1. MgAl2Se4 (P-42m, no. 111), P replacing Se, 1 in 16: DFT-r2SCAN calculated energy separation between the highest filled and lowest empty states 1.187 eV
2. KRuO4 (I41/a, no. 88), (100) surface, 8.5 Å film: PBEsol+DMFT largest long-lived d-shell local moment in the paramagnetic state 0.945 Bohr magnetons, max. d-shell μ_inst 1.814 Bohr magnetons
3. NbW (Amm2, no. 38), (010) surface, 11.2 Å film: DFT-r2SCAN ⟨d_NN⟩ 2.654 Å, distance between the top and bottom atomic planes of the slab 9.712 Å, shortest interatomic contact 2.499 Å
4. Sn3Ge3Se2Te4 (P1, no. 1), Ga replacing Ge (site 3 of 3), 1 in 6: rVV10 calculated max. energy gap near E_F 0.334 eV, calculated energy separation between the highest filled and lowest empty states 0.000 eV
5. CdBi2PbO6 (R3): DFT-HSE06 unit-cell parameter a 5.964 Å, lattice parameter c 15.06 Å
6. ScAuGa (P-6m2), neutral Au-on-Sc antisite (site 2 of 2), 36-atom cell, from the pure elements: SevenNet-0 (machine-learned potential) defect formation energy 1.35 eV
7. ordered PbSe0.5Te0.5 (P4/nmm, no. 129), (001) surface, 12.6 Å film: DFT-r2SCAN calculated minimum vertical band gap 0.905 eV [expt.: bulk PbSe0.5Te0.5 (alloy, Fm-3m): band gap 0.3 eV (300 K, optical gap)]
8. ordered Ga0.5Al0.5P0.25Sb0.75 (Cm, no. 8): DFT-r2SCAN unit-cell parameter a 7.318 Å, cell parameter along the b axis 4.227 Å, lattice parameter c 13.98 Å, theoretical density 4.529 g/cc, ⟨d_NN⟩ 2.552 Å, mean nearest-neighbour (NN) distance of phosphorus for a coordination number of 4 2.494 Å